Computed values

trigonal Cd3BeS3Se [P3m1] | PBE | volume 24.0 Å³/atom
MnB2 [P6/mmm], on the lattice of TiB2 | r²SCAN (remark: doubtful; without LO-TO splitting) | highest zone-center phonon 478 cm-1
tetragonal La2ScAlO6 [I4/m], under biaxial strain of +1.6% in the (001) plane | PBEsol | volume 12.1 Å³/atom
Bh CoPt | MACE-MPA-0 (machine-learned potential) | volume 13.7 Å³/atom [lab value: CoPt (P4/mmm): volume = 13.34 Å³/atom (diffraction)]
Sn2ZnO3, nanosheet | PBE | lowest optical phonon at the zone centre (negative if imaginary) 34.65 cm⁻¹
SnSSe [P3m1], P3m1 order with 10% unlike pairs | LDA (remark: doubtful: it includes the strain energy of another functional's geometry) | formation energy -0.39 eV/atom
Mn3GaN [P4/mmm], +3% biaxial strain in the (001) plane | MACE-MPA-0 (machine-learned potential) (remark: not the ground state) | energy relative to the unstrained cell 14.57 meV/atom | mean in-plane stress, positive in tension 6.724 GPa
rhombohedral ordered Cd0.5Zn0.5S [R3m], under biaxial strain of -1% in the (0001) plane | Stillinger-Weber (force field) | volume 21.9 Å³/atom
TaMoSe3Te [P3m1] | PBE+D3(BJ) | density of states within about 0.2 eV of the Fermi level 0.637 states/eV per atom
rhombohedral Ru2RhAgAl4 [R-3m] | SevenNet-0 (machine-learned potential) | lowest optical phonon at the zone centre (negative if imaginary) 68.67 cm⁻¹
wurtzite beryllium selenide | SCAN | volume 17.2 Å³/atom
orthorhombic Mg2Cu [Fddd], uniaxial strain ε = -1% along [010] | r²SCAN | density of states within about 0.4 eV of the Fermi level 0.305 states/eV per atom | energy relative to the unstrained cell 0.634 meV/atom | uniaxial stress, positive in tension -0.965 GPa
perovskite-type LaRh3B, uniaxial strain ε = +1.5% along [001] | PBEsol | density 10.03 g/cm³ | mean distance to the nearest neighbour 2.286 Å | shortest distance from B to its first shell of neighbours 2.104 Å | longest distance from B to its first shell of neighbours 2.144 Å | mean transverse strain -0.384 %
InGaSb2 [P3m1] | SevenNet-l3i5 (machine-learned potential) | volume 33.2 Å³/atom
monoclinic Cd5Zn5S2Te8 [Cm], under biaxial strain of +1% in the (100) plane | Stillinger-Weber (force field) | volume 29.5 Å³/atom
trigonal ScCu2GaO4 [P-3m1] | PBE | lattice constant a 3.134 Å | lattice constant c 11.50 Å | density 5.192 g/cm³ | mean distance to the nearest neighbour 1.907 Å | shortest distance from Ga to its first shell of neighbours 2.057 Å | longest distance from Ga to its first shell of neighbours 2.057 Å
Nb2SiC [P4/mmm] | PBE | lattice constant a 3.420 Å | lattice constant c 4.847 Å | density 6.616 g/cm³ | mean distance to the nearest neighbour 2.418 Å | shortest distance from Nb to its first shell of neighbours 2.418 Å | longest distance from Nb to its first shell of neighbours 2.424 Å
orthorhombic ordered In0.5Ga0.5P [Aem2] | PBEsol | volume 22.6 Å³/atom
arsenic(III) iodide, nanosheet | PBE | lowest optical phonon at the zone centre (negative if imaginary) 27.47 cm⁻¹
TaTi3Si2Ge2 [Pmmm], +4.5% uniaxial strain along [010], other dimensions held | r²SCAN | density of states within about 0.2 eV of the Fermi level 0.550 states/eV per atom | energy relative to the unstrained cell 14.80 meV/atom | uniaxial stress, positive in tension 6.633 GPa
KLaTi2O6 [Amm2], at 4 GPa | PBE | lattice constant a 7.841 Å | lattice constant b 5.522 Å | lattice constant c 5.522 Å | density 5.136 g/cm³ | mean distance to the nearest neighbour 2.092 Å | shortest distance from O to its first shell of neighbours 1.907 Å
monoclinic Ba2LaTaO6 [C2/m] | SevenNet-l3i5+D3(BJ) (machine-learned potential) | volume 16.3 Å³/atom
hcp Sn [P63/mmc], at 3 GPa | PBE | lowest optical phonon at the zone centre (negative if imaginary) 34.04 cm⁻¹
calcite-type VBO3 [R-3c] | PBE+U | largest spin moment on one atom 1.879 μB
cubic BZO, uniaxial strain ε = +0.8% along [111] | vdW-DF2 | theoretical band gap 3.00 eV [lab value: unstrained BaZrO3 (cubic perovskite, Pm-3m): band gap = 5.3 eV]
zinc-blende ZnTe, under biaxial strain of -0.5% in the (001) plane | bond-order (force field) | energy relative to the unstrained cell 0.302 meV/atom | mean in-plane stress, positive in tension -0.350 GPa
triclinic SrFe2P4O14 [P-1], ferromagnetic configuration | PBE+U | magnetic moment 0.48 μB/atom
orthorhombic Fe3C2 [Pnma] | MACE-MPA-0 (machine-learned potential) (remark: without LO-TO splitting) | highest zone-center phonon 490 cm-1
Mo3P [I-42m] | PET-OMat-S (machine-learned potential) | volume 14.6 Å³/atom [lab value: volume = 14.46 Å³/atom (173 K, diffraction)]
orthorhombic SnTi2O6 [C222] | LDA (remark: doubtful: it includes the strain energy of another functional's geometry) | formation energy -2.62 eV/atom
tetragonal WCoAs [P4/nmm] | PBE | density of states within about 0.2 eV of the Fermi level 0.875 states/eV per atom | spin polarisation near the Fermi level 10.24 % | largest spin moment on one atom 0.262 μB
tetragonal Pb2HfSnO6 [P4mm] | r²SCAN | electron effective mass 0.35 m_e